crystal  space group  functional  volume [Å³/atom]  measured
PtIn7Se20  P1  r²SCAN+rVV10  27.9  -
β-V4As3  -  DFT (r2SCAN)  15.6  volume 15.09 Å³/atom (diffraction)
monoclinic Tl2Te3  Cc  r²SCAN+rVV10  35.0  volume 32.91 Å³/atom (diffraction)
Nb5V2  I4/mmm  DFT (r2SCAN)  17.0  -
monoclinic In15LaTe8Se16  Cm  HSEsol  34.9  -
hexagonal Al3YC3  P63/mmc  r²SCAN+rVV10  12.5  -
tetragonal Si3As4  I-42m  DFT (r2SCAN)  21.8  -
CdBe4Te5  I-4  DFT (r2SCAN)  24.8  -
spinel Al2HgSe4  -  DFT (r2SCAN)  23.1  Al2HgSe4 (I-4): volume 24.99 Å³/atom (diffraction)
orthorhombic VSi  Cmcm  DFT (r2SCAN)  13.0  -
monoclinic In11BiY12S36  Pm  HSE06+D3  26.4  -
ThRhAl  P-62m  DFT (r2SCAN)  20.5  -